orthorhombic Sr$_{2}$VCrO$_{5}$ [Ima2] / PBE+U / largest local magnetic moment (spin contribution): 2.920 μ_B
monoclinic Bi$_{2}$FeAlO$_{6}$ [C2/m], external pressure of 2 GPa / DFT (PBEsol) (remark: doubtful) / largest local magnetic moment (spin contribution): 2.217 μ_B
tetragonal HgMnTe$_{2}$ [P-4m2], biaxially strained by +1.5% in the (001) plane, cell otherwise fixed / DFT (PBE) / largest local magnetic moment (spin contribution): 4.133 μ_B / strain energy per atom: 3.248 meV per atom / average in-plane normal stress (+ tensile, − compressive): 1.078 GPa
orthorhombic Mn$_{2}$IrC$_{2}$ [Cmcm] / DFT (PBE) / largest local magnetic moment (spin contribution): 2.880 μ_B
monoclinic MgCd$_{2}$MnS$_{4}$ [Pm] / r2SCAN meta-GGA / largest local magnetic moment (spin contribution): 4.241 μ_B
monoclinic ZnMnS$_{2}$ [Cm] / AM05 / largest local magnetic moment (spin contribution): 4.089 μ_B
cubic YCo$_{3}$Ni$_{4}$O$_{12}$ [Im-3] / r2SCAN meta-GGA / largest local magnetic moment (spin contribution): 1.910 μ_B
tetragonal CrN [I4/mmm], biaxially strained by +1% in the (001) plane, cell otherwise fixed / DFT (PBEsol) / largest local magnetic moment (spin contribution): 2.197 μ_B / strain energy per atom: 3.082 meV per atom / average in-plane normal stress (+ tensile, − compressive): 6.521 GPa [measured: unstrained CrN (orthorhombic, Pnma): ordered moment = 2.4 μB (for Cr)]
orthorhombic HfWTiO$_{6}$ [Imm2] / HSE06 hybrid DFT / largest local magnetic moment (spin contribution): 1.028 μ_B
monoclinic MnBi$_{2}$Se$_{4}$ [C2/m] / DFT (PBEsol) / largest local magnetic moment (spin contribution): 4.073 μ_B [measured: ordered moment = 3.45 μB (single crystal, for Mn, 4.2 K, single-crystal neutron diffraction)]
cubic Ti$_{4}$Co$_{7}$Ge$_{6}$ [Im-3m] / DFT (PBE) / largest local magnetic moment (spin contribution): 0.000 μ_B
cubic Mn$_{3}$Ni$_{4}$ZnO$_{12}$ [Im-3] / r2SCAN meta-GGA / largest local magnetic moment (spin contribution): 3.760 μ_B
orthorhombic VSe [Cmcm], external pressure of 2 GPa / DFT-LDA / largest local magnetic moment (spin contribution): 2.438 μ_B
tetragonal Mn$_{2}$SSe [P4mm] / HSE06 hybrid DFT / largest local magnetic moment (spin contribution): 4.043 μ_B
ilmenite-type SnMnO$_{3}$, external pressure of 5 GPa / DFT (PBEsol) / largest local magnetic moment (spin contribution): 3.959 μ_B
rhombohedral Ag$_{3}$CoF$_{6}$ [R-3] / PBE+U / largest local magnetic moment (spin contribution): 3.200 μ_B
cubic Cs$_{4}$Fe$_{3}$NiF$_{12}$ [Im-3m] / r2SCAN meta-GGA / largest local magnetic moment (spin contribution): 3.710 μ_B
orthorhombic Pb$_{2}$TiRuO$_{6}$ [Pmm2], biaxial ε$_{∥}$ = -0.8%, (001) plane / DFT (PBE) / largest local magnetic moment (spin contribution): 0.448 μ_B / strain energy per atom: 1.135 meV per atom / average in-plane normal stress (+ tensile, − compressive): -1.827 GPa
orthorhombic Nb$_{8}$Co$_{3}$Zn [C222] / DFT (PBE) / largest local magnetic moment (spin contribution): 0.000 μ_B
Co3Sn2S2 [R-3m], spins ferromagnetic / LDA+U / largest local magnetic moment (spin contribution): 1.055 μ_B [measured: Co3Sn2S2 (rhombohedral shandite-type kagome, R-3m): ordered moment = 0.269 μB (for Co, 2 K, neutron powder diffraction)]
NiO$_{8}$Cl$_{2}$, free-standing 2D crystal, strained +1% along both in-plane axes / HSE06 hybrid DFT / largest local magnetic moment (spin contribution): 1.760 μ_B
monoclinic CdCuW$_{2}$O$_{8}$ [P2] / DFT (PBE) / largest local magnetic moment (spin contribution): 0.775 μ_B
orthorhombic KCoO$_{2}$ [Cmme], biaxial ε$_{∥}$ = -2%, (110) plane / DFT (PBEsol) / largest local magnetic moment (spin contribution): 2.507 μ_B / strain energy per atom: 6.101 meV per atom / average in-plane normal stress (+ tensile, − compressive): -3.422 GPa
In2Mn2O7 [Fd-3m], spins ferromagnetic / PBE+U / largest local magnetic moment (spin contribution): 2.782 μ_B
tetragonal BaNi$_{9}$Si$_{4}$ [I4/mcm] / DFT (PBE) / largest local magnetic moment (spin contribution): 0.000 μ_B
triclinic Rb$_{2}$K$_{2}$Co$_{3}$O$_{5}$ [P-1] / PBE+U / largest local magnetic moment (spin contribution): 2.610 μ_B
orthorhombic Tl$_{5}$MnF$_{9}$ [Pmc2$_{1}$] / r2SCAN meta-GGA / largest local magnetic moment (spin contribution): 2.830 μ_B
CoBrCl, free-standing 2D crystal, strained +0.5% along both in-plane axes / HSEsol / largest local magnetic moment (spin contribution): 2.642 μ_B
tetragonal Nd$_{2}$NiO$_{4}$ [I4/mmm], external pressure of 6 GPa / DFT (PBE) (remark: not the ground state) / largest local magnetic moment (spin contribution): 2.959 μ_B [measured: Nd2NiO4 (low-temperature tetragonal (LTT) Ruddlesden-Popper, P42/ncm) at ambient pressure: ordered moment = 3.2 μB (powder, for Nd, 1.5 K, earlier experiment)]
monoclinic Mg$_{3}$FeRh$_{8}$O$_{16}$ [Cm] / r2SCAN meta-GGA / largest local magnetic moment (spin contribution): 3.570 μ_B
tetragonal YBaCuRuO$_{5}$ [P4mm], biaxial ε$_{∥}$ = +1.6%, (001) plane / DFT (PBEsol) (remark: doubtful) / largest local magnetic moment (spin contribution): 0.481 μ_B
monoclinic MnSn$_{9}$O$_{20}$ [C2/m] / PBE+U / largest local magnetic moment (spin contribution): 3.180 μ_B